First-principles data

Au2SbS2 (space group C2/m) by r²SCAN+rVV10 → mean on site force constant (Au) 124 N/m, mean on site force constant (Sb) 121 N/m, mean on site force constant (S) 166 N/m
monoclinic niobium dioxide (space group P2_1/c, monoclinic) by r²SCAN → volume 12.1 Å³/atom; vs measured: NbO2 (I41/a): volume = 11.72 Å³/atom (diffraction)